We ran r²SCAN on AlHf2O3 (P-1) and found that its volume is 13 Å³/atom.

We ran r²SCAN on Mn6CoIr (I4/mmm) and found that its volume is 13 Å³/atom.

We ran r²SCAN on LiCo<sub>2</sub>Si (Fm-3m) and found that its volume is 10 Å³/atom.

When MgBeAl<sub>4</sub>Si<sub>2</sub>N<sub>8</sub> (Pm) is calculated with r²SCAN, the volume is 10 Å³/atom.

When NbCrP<sub>3</sub> (P2<sub>1</sub>/m) (spin-paired calculation) is calculated with r2SCAN+rVV10, the volume is 14 Å³/atom.

When SrCuSb2O5 (P1) is calculated with r²SCAN, the volume is 16 Å³/atom.

When LuNiO3 (Pnma) is calculated with r2SCAN+U, the volume is 10 Å³/atom. In the lab, LuNiO3 (P21/c) shows a volume of 10.31 Å³/atom (diffraction).

We ran r2SCAN+rVV10 on AuNbSbTe<sub>4</sub> (Pnma) and found that its volume is 28 Å³/atom.

When ZrV<sub>2</sub>O<sub>6</sub> (Pbca) is calculated with r2SCAN+U, the volume is 13 Å³/atom.

We ran r²SCAN on Mg<sub>2</sub>Al<sub>2</sub>O<sub>5</sub> (Imma) and found that its volume is 9 Å³/atom.

We ran r2SCAN+rVV10 on NaHgAs (P2<sub>1</sub>/m) and found that its volume is 26 Å³/atom.

When BaCo<sub>2</sub>NbN<sub>3</sub> (Pm) is calculated with r²SCAN, the volume is 15 Å³/atom.

We ran r²SCAN on HoNiPb (F-43m) and found that its volume is 22 Å³/atom.

We ran r2SCAN+rVV10 on ScB<sub>3</sub>S<sub>6</sub> (P31c) and found that its volume is 20 Å³/atom.

We ran r²SCAN on Ti<sub>4</sub>Cr<sub>2</sub>InGe (P-4m2) and found that its volume is 16 Å³/atom.

When CuOs<sub>2</sub>O<sub>6</sub> (P4<sub>2</sub>/mnm) is calculated with r2SCAN+U, the volume is 11 Å³/atom.

When Ta<sub>3</sub>SiBi<sub>2</sub> (C2/m) is calculated with r2SCAN+rVV10, the volume is 23 Å³/atom.

When Ti<sub>2</sub>Co<sub>2</sub>NiCuIn<sub>2</sub> (P-4m2) is calculated with PBEsol, the volume is 14 Å³/atom.

We ran r2SCAN+U on MnHf<sub>3</sub>Mo<sub>8</sub>O<sub>32</sub> (R-3m) and found that its volume is 25 Å³/atom.

We ran HSE06 on SrLa2MnAl2O9 (I4/mmm) and found that its volume is 11 Å³/atom.

We ran r2SCAN+U on CuMnCrO<sub>4</sub> (Imma) and found that its volume is 10 Å³/atom.

We ran r2SCAN+rVV10 on BiSnGeO<sub>5</sub> (P2<sub>1</sub>) and found that its volume is 15 Å³/atom.

When rock-salt InSb (Fm-3m) (no spin) is calculated with r2SCAN+rVV10, the volume is 28 Å³/atom. In the lab, InSb (F-43m) shows a volume of 34.12 Å³/atom (diffraction).

We ran r²SCAN on Ta<sub>3</sub>Mo<sub>3</sub>C (P4/mmm) and found that its volume is 15 Å³/atom.